{"formula": "ZrHfSe3Te", "sg": "P3m1", "xc": "rev-vdW-DF2", "density of states within about 0.2 eV of the Fermi level [states/eV per atom]": 0.204}
{"formula": "TaPtSe2Te2", "sg": "P2/m", "xc": "LDA+SOC", "density of states within about 0.2 eV of the Fermi level [states/eV per atom]": 0.667}
{"formula": "Ge2Fe2O5", "sg": "P-3m1", "xc": "rev-vdW-DF2", "density of states within about 0.2 eV of the Fermi level [states/eV per atom]": 0.633, "spin polarisation near the Fermi level [%]": -36.05, "largest spin moment on one atom [μB]": 3.134}
{"formula": "Sn2Cu3Ni3", "sg": "R3m", "case": "at 20 GPa", "xc": "PBE", "density of states within about 0.2 eV of the Fermi level [states/eV per atom]": 0.407}
{"formula": "Sn3Se4Te2", "sg": "P-3m1", "xc": "LDA", "remark": "doubtful: the k-mesh, or the interpolation on it, may be too coarse", "density of states within about 0.2 eV of the Fermi level [states/eV per atom]": 0.298}
{"formula": "Bi2CuAgNi4", "sg": "Pm", "case": "on the lattice of Ni4AgCuSn2", "xc": "AM05", "density of states within about 0.2 eV of the Fermi level [states/eV per atom]": 0.656}
{"formula": "HfSnSe4", "sg": "R-3m", "case": "at 6 GPa", "xc": "LDA", "density of states within about 0.2 eV of the Fermi level [states/eV per atom]": 0.524}
{"formula": "NiTiSi2", "sg": "P4/mmm", "xc": "PBE", "density of states within about 0.2 eV of the Fermi level [states/eV per atom]": 0.476, "mean Fermi velocity [10⁵ m/s]": 4.310}
{"formula": "rock-salt ZrN", "sg": "Fm-3m", "xc": "PBEsol", "density of states within about 0.2 eV of the Fermi level [states/eV per atom]": 0.326, "mean Fermi velocity [10⁵ m/s]": 10.37, "shear modulus (Hill average) [GPa]": 162.9, "Young's modulus (Hill average) [GPa]": 407.0, "elastic constant C11 [GPa]": 591.4, "elastic constant C12 [GPa]": 109.8, "observed": "shear modulus = 153 GPa (rock salt, average shear modulus), Young's modulus = 500 GPa (cubic), C11 = 471 GPa (295 K, neutron scattering), C12 = 88 GPa (295 K, neutron scattering)"}
{"formula": "tetrataenite (FeNi)", "case": "started as P4/mmm", "xc": "r2SCAN", "density of states within about 0.2 eV of the Fermi level [states/eV per atom]": 0.543, "mean Fermi velocity [10⁵ m/s]": 5.732, "spin polarisation near the Fermi level [%]": -56.33, "largest spin moment on one atom [μB]": 3.031, "observed": "Fe0.5Ni0.5 (alloy, Fm-3m): ordered moment = 2.54 μB (single crystal, for Fe, 300 K, disordered, neutron scattering)"}
{"formula": "iron platinum (FePt)", "sg": "Pm-3m", "xc": "PBEsol", "density of states within about 0.2 eV of the Fermi level [states/eV per atom]": 1.395, "mean Fermi velocity [10⁵ m/s]": 3.145, "spin polarisation near the Fermi level [%]": -80.60, "largest spin moment on one atom [μB]": 2.979, "observed": "FePt (CuAuI type, P4/mmm): ordered moment = 2.8 μB (for Fe, 300 K, ordered, moment parallel to c, neutron diffraction)"}
{"formula": "AlAs", "sg": "Fm-3m", "case": "on the lattice of SnAs", "xc": "PBE", "density of states within about 0.2 eV of the Fermi level [states/eV per atom]": 0.662, "mean Fermi velocity [10⁵ m/s]": 6.513}
{"formula": "ReMoS4", "sg": "R3m", "case": "at 6 GPa", "xc": "LDA", "density of states within about 0.2 eV of the Fermi level [states/eV per atom]": 0.643}
{"formula": "SnPd", "sg": "Pnma", "case": "+2% biaxial strain in the (100) plane", "xc": "LAK", "density of states within about 0.2 eV of the Fermi level [states/eV per atom]": 0.256}
{"formula": "ordered Si0.5Sn0.5", "sg": "P-3m1", "xc": "PBEsol", "remark": "doubtful", "density of states within about 0.2 eV of the Fermi level [states/eV per atom]": 0.282}
{"formula": "InCuAgRu", "sg": "Pmmm", "xc": "vdW-DF-cx", "density of states within about 0.2 eV of the Fermi level [states/eV per atom]": 0.771, "mean Fermi velocity [10⁵ m/s]": 3.254}